{"formula": "ordered Hg0.5Cd0.5S0.5Te0.5", "sg": "#156", "case": "(11-20) surface, 8.7 Å thin film", "xc": "DFT (PBE)", "ionization potential [eV]": 5.52}
{"formula": "monoclinic InSe", "sg": "C2/m", "case": "sheet, 2 layers", "xc": "PBE+D3(BJ)", "ionization potential [eV]": 5.45}
{"formula": "GeSi2", "sg": "C2/c", "case": "(001) surface, 9.7 Å film, hydrogen-capped", "xc": "DFT (PBE)", "ionization potential [eV]": 4.55}
{"formula": "BaAl2Te4", "sg": "I422", "case": "(100) surface, 8.5 Å film", "xc": "rev-vdW-DF2", "ionization potential [eV]": 5.50}
{"formula": "Sb2Se3", "sg": "#62", "case": "2D sheet, 1 ML", "lab value": "Sb2Se3 (orthorhombic, Pbnm setting, Pnma): ionisation energy 5.13 eV ((100) face, XPS valence band edge and secondary electron cut-off)", "xc": "DFT (LDA)", "ionization potential [eV]": 5.31}
{"formula": "GeSe", "case": "Pb(Ge) in a sheet, on 1 of 16 sublattice sites", "xc": "revPBE", "remark": "doubtful", "ionization potential [eV]": 4.07}
{"formula": "ordered PtS0.5SeTe0.5", "sg": "#156", "case": "2D sheet, 1 ML", "xc": "DFT (LDA)", "remark": "doubtful", "ionization potential [eV]": 5.39}
{"formula": "beta-Si3N4", "case": "(0001) surface, 7.3 Å thin film", "xc": "DFT (PBE)", "ionization potential [eV]": 5.79}
{"formula": "strontium calcium fluoride SrCa2F6", "sg": "#139", "case": "(100) surface, 3.9 Å thin film", "xc": "HSE06@PBE", "ionization potential [eV]": 9.00}
{"formula": "ordered In0.4Al0.6P0.2As0.8", "sg": "#44", "case": "(010) surface, 4.1 Å thin film", "xc": "DFT (PBE)", "ionization potential [eV]": 5.13}
{"formula": "gallium scandium aluminum nitride Ga3ScAl2N6", "sg": "#157", "case": "(10-10) surface, 4.8 Å thin film", "xc": "DFT (PBEsol)", "ionization potential [eV]": 5.77}
{"formula": "ordered In0.5Sc0.5N", "sg": "#156", "case": "(11-20) surface, 5.3 Å thin film", "xc": "DFT (PBE)", "ionization potential [eV]": 4.44}
{"formula": "potassium platinum hydride K2PtH4", "sg": "#139", "case": "(100) surface, 11.4 Å thin film", "xc": "PBE0@PBE", "ionization potential [eV]": 6.32}
{"formula": "ordered In0.5Ga0.5S", "case": "2D sheet", "xc": "hybrid DFT (HSE06)", "remark": "doubtful", "ionization potential [eV]": 7.10}
{"formula": "CdZn2S2Se", "sg": "I-4m2", "case": "(100) surface, 7.9 Å film", "xc": "DFT (LDA)", "ionization potential [eV]": 5.90}
{"formula": "alpha-LiGaO2", "case": "(11-20) surface, 4.4 Å thin film", "xc": "DFT (PBE)", "ionization potential [eV]": 5.46}
{"formula": "Si2GeN4", "sg": "#11", "case": "(010) surface, 6.0 Å thin film", "xc": "DFT (PBEsol)", "ionization potential [eV]": 6.35}
{"formula": "ordered Mg0.2Zn0.8S", "case": "(11-20)-oriented film, ~8 Å thick, indexed on the ordered crystal's axes", "xc": "DFT (PBEsol)", "ionization potential [eV]": 6.18}
{"formula": "fluorite CdF2", "sg": "#225", "case": "(111) surface, 19.0 Å thin film", "lab value": "CdF2 (Fm-3m): ionisation energy 11.7 eV (photoemission threshold, Ar-sputtered and annealed surface, UPS)", "xc": "PBEsol+D3(BJ)", "ionization potential [eV]": 8.30}
{"formula": "gallium aluminum arsenide Ga2AlAs3", "sg": "#44", "case": "(010) surface, 6.0 Å thin film", "xc": "r²SCAN+D4", "ionization potential [eV]": 5.50}
{"formula": "ordered Ge0.5Si0.5O2", "sg": "#65", "case": "(100) surface, 6.1 Å thin film", "xc": "PBE0@PBE", "ionization potential [eV]": 9.97}
{"formula": "InN", "sg": "F-43m", "case": "(110) surface, 8.8 Å film", "xc": "DFT (PBEsol)", "ionization potential [eV]": 5.28}
{"formula": "ordered In0.5Ga0.5As", "sg": "#31", "case": "(100) surface, 4.2 Å thin film", "xc": "HSEsol", "ionization potential [eV]": 5.65}
{"formula": "PbSiGe2", "sg": "#31", "case": "(100) surface, 4.2 Å thin film", "xc": "DFT (LDA)", "ionization potential [eV]": 4.61}